Calculations on V3Co (Fm-3m) with DFT (r2SCAN) yield a bulk modulus of 181 GPa.

With DFT (r2SCAN), we obtain for GaV$_3$O$_9$ (C2/c) a bulk modulus of 44 GPa.

With r²SCAN+rVV10, we obtain for Sc$_4$AsTe$_3$ (Cmmm) a bulk modulus of 73 GPa.

With DFT (r2SCAN), we obtain for defect chalcopyrite mercury gallium selenide a bulk modulus of 38 GPa. Experiment gives it a bulk modulus of 39 GPa (powder, high-pressure XRD to 13.2 GPa in methanol-ethanol).

Calculations on HfNb$_3$N$_6$ (P2$_1$/m) with DFT (r2SCAN) yield a bulk modulus of 274 GPa.

With DFT (r2SCAN), we obtain for Ti$_5$Ru (P4/mmm) a bulk modulus of 132 GPa.

With r²SCAN+rVV10, we obtain for LiCu$_4$Zn$_8$ (I4/mmm) a bulk modulus of 106 GPa.

Calculations on cubic Laves phase ZrMo$_2$ with DFT (r2SCAN) yield a bulk modulus of 196 GPa. When it is measured, the bulk modulus is 200.4 GPa.

With DFT (r2SCAN), we obtain for Y$_{20}$Si$_{11}$Sb (Amm2) a bulk modulus of 75 GPa.

With DFT (r2SCAN), we obtain for MgTi$_3$N$_4$ (Pm$\bar{3}$m) a bulk modulus of 270 GPa.

With DFT (r2SCAN), we obtain for Li$_2$FePd$_3$ (P4/mmm) a bulk modulus of 103 GPa.

Calculations on BaLa2MgO5 (Immm) with r²SCAN+rVV10 yield a bulk modulus of 120 GPa.

Calculations on c-silicon with r²SCAN+rVV10 yield a bulk modulus of 99 GPa. In experiments on it, the bulk modulus is 99 GPa (experimental reference value).

Calculations on PdSnSe$_2$ (Pmn2$_1$) with DFT (r2SCAN) yield a bulk modulus of 77 GPa.

With DFT (r2SCAN), we obtain for Pt9Cu3B5 (P-62m) a bulk modulus of 248 GPa.

With DFT (PBEsol), we obtain for PbZr$_2$O$_2$ (I4/mmm) a bulk modulus of 133 GPa.

Calculations on NaBa3PdO6 (R-3c) with DFT (r2SCAN) yield a bulk modulus of 91 GPa.

Calculations on YNiGe$_2$ (Cmcm) with DFT (r2SCAN) yield a bulk modulus of 110 GPa.

With DFT (PBEsol), we obtain for SrGaSn (P6$_3$/mmc) a bulk modulus of 42 GPa.

Calculations on Sr3NiZn2 (Pnma) with r²SCAN+rVV10 yield a bulk modulus of 28 GPa.

With DFT (r2SCAN), we obtain for chalcostibite copper antimony disulfide a bulk modulus of 48 GPa. Experimentally, it has a bulk modulus of 49 GPa (single crystal, synchrotron single-crystal XRD in neon).

Calculations on Sm$_{16}$WZn$_7$Sb$_{32}$ (I$\bar{4}$2m) with r²SCAN+rVV10 yield a bulk modulus of 65 GPa.

Calculations on InSnO2 (R-3m) with DFT (PBEsol) yield a bulk modulus of 116 GPa.

With r²SCAN+rVV10, we obtain for GaAlO2 (R-3m) a bulk modulus of 181 GPa.

Calculations on SrRh$_2$B$_2$ (Fddd) with DFT (r2SCAN) yield a bulk modulus of 152 GPa.

With DFT (r2SCAN), we obtain for MnFe$_4$Ga (P$\bar{1}$) a bulk modulus of 135 GPa.

Calculations on Y$_2$MnSi$_2$ (C2/m) with DFT (r2SCAN) yield a bulk modulus of 88 GPa.

With r²SCAN+rVV10, we obtain for Sc$_4$Sb$_3$ (I$\bar{4}$3d) a bulk modulus of 79 GPa.

With DFT (r2SCAN), we obtain for Ca$_2$ZrO$_4$ (Pbca) a bulk modulus of 131 GPa.

With DFT (r2SCAN), we obtain for ThIr$_3$ (R$\bar{3}$m) a bulk modulus of 235 GPa.

With DFT (r2SCAN), we obtain for Ca$_2$NiGe$_2$ (C2/m) a bulk modulus of 63 GPa.

With DFT (r2SCAN), we obtain for Sr2Ti6O11N2 (C2/m) a bulk modulus of 146 GPa.